{"formula": "wurtzite BeO", "xc": "PBE+D3", "bulk elastic modulus [GPa]": 218, "measured": "bulk modulus 212 GPa (bromellite, wurtzite, assuming K' = 4)"}
{"formula": "NaNO2", "sg": "Imm2", "xc": "LDA", "bulk elastic modulus [GPa]": 35, "measured": "bulk modulus 21.9 GPa (single crystal, X-ray diffraction in a diamond anvil cell)"}
{"formula": "chalcopyrite GaCuTe₂", "xc": "revTPSS", "bulk elastic modulus [GPa]": 53, "measured": "bulk modulus 44 GPa (chalcopyrite)"}
{"formula": "CsCl-type NH₄Cl", "sg": "No. 215", "xc": "vdW-DF3-opt2", "bulk elastic modulus [GPa]": 28, "measured": "NH4Cl (solid, Pm-3m): bulk modulus 19.7 GPa"}
{"formula": "Al2SiO4(OH)2", "sg": "Pnma", "xc": "rVV10", "bulk elastic modulus [GPa]": 151}
{"formula": "Bi₂Ge₃O₉", "sg": "No. 176", "xc": "SCAN", "bulk elastic modulus [GPa]": 52}
{"formula": "PrRu4P12", "sg": "Im-3", "xc": "RPBE", "bulk elastic modulus [GPa]": 156, "measured": "bulk modulus 207 GPa (filled skutterudite)"}
{"formula": "cubic Co₃O₄", "xc": "r2SCAN+D4", "bulk elastic modulus [GPa]": 233, "measured": "bulk modulus 190 GPa"}
{"formula": "Y-124 (Cu₄YBa₂O₈)", "xc": "vdW-DF3-opt2", "bulk elastic modulus [GPa]": 118, "measured": "bulk modulus 120 GPa (adiabatic)"}
{"formula": "tephroite (Mn₂SiO₄)", "xc": "vdW-DF2", "bulk elastic modulus [GPa]": 109, "measured": "bulk modulus 128.9 GPa (300 K, adiabatic, isotropic average)"}
{"formula": "wurtzite GaN", "sg": "No. 186", "xc": "PET-OMAD, Reuss's bound at 300 K, on a structure that the potential relaxed and DFT didn't", "bulk elastic modulus [GPa]": 172, "measured": "bulk modulus 207 GPa (wurtzite, single crystal, X-ray diffraction)"}
{"formula": "C-type Lu₂O₃", "xc": "revPBE", "bulk elastic modulus [GPa]": 140, "measured": "bulk modulus 139 GPa (293 K)"}
{"formula": "NASICON-type RbTi₂P₃O₁₂", "xc": "B3LYP", "bulk elastic modulus [GPa]": 128, "measured": "bulk modulus 104 GPa (R-3c, single crystal, high-pressure single-crystal XRD)"}
{"formula": "LaB6", "sg": "Pm-3m", "xc": "r2SCAN+D3", "bulk elastic modulus [GPa]": 184, "measured": "bulk modulus 163.2 GPa (single crystal, 300 K, from measured elastic constants, sound velocity)"}
{"formula": "KCN", "sg": "Pmmn", "xc": "B3LYP", "bulk elastic modulus [GPa]": 15, "measured": "KCN (cubic, Fm-3m): bulk modulus 14.3 GPa (single crystal, 298 K, derived from single-crystal elastic constants)"}
{"formula": "alpha-WB", "sg": "No. 141", "xc": "PBEsol, Reuss's bound at 300 K, on the crystal relaxed again in that", "bulk elastic modulus [GPa]": 350, "measured": "bulk modulus 381 GPa (powder, radial X-ray diffraction in a diamond anvil cell to 36 GPa)"}
{"formula": "rock-salt CsH", "sg": "Fm-3m", "xc": "SCAN", "bulk elastic modulus [GPa]": 10, "measured": "bulk modulus 8.1 GPa (Equation of state fit to V(P) over 0-0.8 GPa)"}
{"formula": "spinel Ga₂ZnO₄", "sg": "No. 227", "xc": "r2SCAN+D3", "bulk elastic modulus [GPa]": 202, "measured": "bulk modulus 233 GPa (spinel)"}
{"formula": "IrAs₃", "sg": "No. 204", "xc": "SCAN", "bulk elastic modulus [GPa]": 150, "measured": "bulk modulus 150 GPa (skutterudite)"}
{"formula": "K₂CaC₂O₆", "sg": "No. 166", "xc": "BLYP", "bulk elastic modulus [GPa]": 37, "measured": "bulk modulus 48.8 GPa (single crystal, 298 K, single-crystal synchrotron XRD in helium to 6 GPa)"}
{"formula": "L12 Ni₃Fe", "xc": "AM05", "bulk elastic modulus [GPa]": 225}
{"formula": "gamma-CuBr", "xc": "PET-OMat, Reuss's bound at 300 K, on a structure that the potential relaxed and DFT didn't", "bulk elastic modulus [GPa]": 43, "measured": "bulk modulus 38.7 GPa"}
{"formula": "AlB2-type HfB2", "sg": "P6/mmm", "xc": "r2SCANh", "bulk elastic modulus [GPa]": 261, "measured": "bulk modulus 222 GPa"}
{"formula": "α-AgGaO2", "sg": "R-3m", "xc": "vdW-DF-cx", "bulk elastic modulus [GPa]": 153, "measured": "bulk modulus 172 GPa (delafossite, powder, high-pressure X-ray diffraction)"}
{"formula": "Ti₄AlN₃", "sg": "No. 194", "xc": "rev-vdW-DF2", "bulk elastic modulus [GPa]": 205, "measured": "bulk modulus 216 GPa (MAX phase)"}
{"formula": "Zn₂Ca", "sg": "No. 74", "xc": "HSE06+D3", "bulk elastic modulus [GPa]": 52}
{"formula": "rock-salt SrO", "sg": "No. 225", "case": "using the r²SCAN-relaxed structure", "xc": "RPA", "bulk elastic modulus [GPa]": 95, "measured": "bulk modulus 89.26 GPa (rock salt, single crystal, 298 K, isothermal, ultrasonic pulse)"}
{"formula": "stibnite Sb2S3", "sg": "Pnma", "xc": "MS2", "bulk elastic modulus [GPa]": 24, "measured": "bulk modulus 27.2 GPa (300 K, synchrotron powder XRD)"}
{"formula": "spinel Sn₃N₄", "sg": "No. 227", "xc": "rVV10", "bulk elastic modulus [GPa]": 149, "measured": "bulk modulus 149 GPa (γ, spinel, equation of state)"}
{"formula": "half-Heusler CoTiSb", "xc": "HSEsol", "bulk elastic modulus [GPa]": 175}
{"formula": "CeNiC2", "sg": "Amm2", "xc": "r2SCAN+D4, Reuss's bound, as under hydrostatic pressure", "bulk elastic modulus [GPa]": 138}
{"formula": "trippkeite CuAs₂O₄", "xc": "rev-vdW-DF2", "bulk elastic modulus [GPa]": 32}